AgBi₂SnSe₄ in P2/m
functional: r²SCAN+rVV10
ρλ product along the least favorable axis: 37.5 ×10⁻¹⁶ Ω m²

BaAgTaS4 in P21/m
functional: r²SCAN+rVV10
minimum Ta–S interatomic distance: 2.27 Å
minimum Ag–S interatomic distance: 2.50 Å
minimum Ba–S interatomic distance: 3.13 Å

Sr₅Sn₂Te₂ in Cmce
functional: r²SCAN+rVV10
formation energy: -1.37 eV atom⁻¹

LaMnO₃ in P4/mbm
functional: r²SCAN+U
formation energy: -2.98 eV atom⁻¹
experimental value: LaMnO3 (Pnma): formation enthalpy -1425 kJ/mol (298.15 K, experimental standard enthalpy)

SrAu₈Bi₃ in P3m1
functional: r²SCAN
atomic volume: 22.0 Å³/atom

Cu₂GeSe₄ in I4̄2m
functional: r²SCAN
ρλ product along the least favorable axis: 17.5 ×10⁻¹⁶ Ω m²

MnSnMoO6 in P42nm
functional: r²SCAN+U
average volume of manganese atoms by Bader partitioning: 8.0 Å3
average volume of tin atoms by Bader partitioning: 9.8 Å3
average volume of molybdenum atoms by Bader partitioning: 9.4 Å3
average volume of oxygen atoms by Bader partitioning: 12.3 Å3

PbS in P6₃/m
functional: r²SCAN shifted to the HSE06 gap with spin–orbit coupling
refractive index at 589 nm (E ⊥ c): 3.92
refractive index along the c axis at 589 nm: 4.24
experimental value: PbS (Fm-3m): refractive index 3.91, refractive index 4.01 (at 10000 nm)